{"formula": "Fe1 Nb2 Pt1 Sn2", "sg": "I-42d", "case": "+1.5% biaxial strain in the (100) plane", "xc": "HSE06", "remark": "without LO-TO splitting", "ω_max(Γ) [cm^-1]": 267}
{"formula": "MoRu2Cu", "sg": "P4/mmm", "xc": "HISS", "theoretical E_gap [eV]": 0.00}
{"formula": "ordered Ta0.4Nb0.6", "sg": "Fmmm", "xc": "PBEsol", "K0 [GPa]": 192}
{"formula": "Se1 Ta3", "sg": "Pm-3n", "xc": "r2SCAN+SOC", "volume per atom [Å³ per atom]": 17.2}
{"formula": "LuScIn2N4", "sg": "Cmmm", "xc": "SCAN", "theoretical E_gap [eV]": 0.55}
{"formula": "InSiS3", "sg": "P-31m", "case": "+1% biaxial strain in the (0001) plane", "xc": "HSE06+D3", "remark": "without LO-TO splitting", "ω_max(Γ) [cm^-1]": 605}
{"formula": "ordered Sn1.5Si0.5Pb3", "sg": "R3m", "xc": "r²SCAN", "lowest optical phonon frequency at Γ (imaginary shown as negative) [cm^-1]": 16.28}
{"formula": "ordered Na0.5Li0.5AuF4", "sg": "C2/m", "xc": "GW (G0W0 from r2SCAN)", "theoretical E_gap [eV]": 6.63}
{"formula": "ordered In0.8Al0.2P0.8As0.2", "sg": "I-4m2", "case": "at 1 GPa", "xc": "PBEsol", "lowest optical phonon frequency at Γ (imaginary shown as negative) [cm^-1]": 45.27}
{"formula": "Ca1 F6 Pb1", "sg": "Fm-3m", "case": "at 8 GPa", "xc": "BLYP", "remark": "without LO-TO splitting", "ω_max(Γ) [cm^-1]": 630}
{"formula": "Ag2 S2 Sn1 Te2 Zn1", "sg": "Fmm2", "xc": "r²SCAN", "remark": "without LO-TO splitting", "ω_max(Γ) [cm^-1]": 288}
{"formula": "zinc-blende CdS", "case": "-0.5% biaxial strain in the (110) plane", "xc": "PBEsol", "remark": "without LO-TO splitting", "ω_max(Γ) [cm^-1]": 237, "lab value": "CdS (F-43m): highest zone-centre phonon = 246 cm⁻¹ (film, 4.1 nm, 100 K, in situ resonant Raman)"}
{"formula": "Ag2 O2 Pb1", "sg": "C2/c", "case": "-1.2% biaxial strain in the (010) plane", "xc": "r2SCAN+rVV10", "theoretical direct band gap [eV]": 1.777}
{"formula": "Hf2 N4 Ti3", "sg": "P-3m1", "xc": "r2SCAN+SOC", "enthalpy of formation [eV atom⁻¹]": -1.74}
{"formula": "Ta2 W5", "sg": "R-3m", "xc": "r²SCAN", "enthalpy of formation [eV atom⁻¹]": -0.09}
{"formula": "S1 Sn7 Te6", "sg": "R-3m", "xc": "r²SCAN", "enthalpy of formation [eV atom⁻¹]": -0.27}